r2SCAN run on ZnCaSi₂O₆ (C2/c) finished: computed bandgap = 4.80 eV
r2SCAN run on TaScCa₂N₄ (P2/m) finished: computed bandgap = 0.27 eV
HSE06 run on TiBeKS₃ (Cmcm) finished: computed bandgap = 1.60 eV
HSE06 run on Ba3In2Ge3 (Cmcm) finished: computed bandgap = 0.00 eV
HSE06 run on CrFr₂Br₄ (I4/mmm) finished: computed bandgap = 0.55 eV
HSE06 run on NaNS₂O₄F₂ (P2₁/c) finished: computed bandgap = 7.64 eV
r2SCAN run on GaIn₃Sr₂ (Cm) finished: computed bandgap = 0.00 eV
r2SCAN+rVV10 run on CaSb3Se6 (P21/m) finished: computed bandgap = 0.00 eV
HSE06 run on Mo₂SeS₃ (P3m1) finished: computed bandgap = 1.17 eV; vs lab value: Mo2SeS3 (alloy, P63/mmc): optical gap = 1.79 eV (1 layer, photoluminescence)
HSE06 run on Sc4NCl6 (Pbam) finished: computed bandgap = 0.00 eV
HSE06 run on PtPd₂Fe (P4/mmm) finished: computed bandgap = 0.00 eV
HSE06 run on AgCuLa₂As₂O₂ (P4̄m2) finished: computed bandgap = 0.00 eV
r2SCAN run on Au₂K₆Rb₂O (P3̄1m) finished: computed bandgap = 0.00 eV
HSE06 run on K₄FrCl₅ (Immm) finished: computed bandgap = 5.89 eV
r2SCAN+U run on ZnFe₂O₄ (zinc ferrite) (R3m) finished: computed bandgap = 1.79 eV; vs lab value: ZnFe2O4 (Fd-3m): band gap = 1.88 eV
r2SCAN run on Ni2GeSe3 (Imm2) finished: computed bandgap = 0.00 eV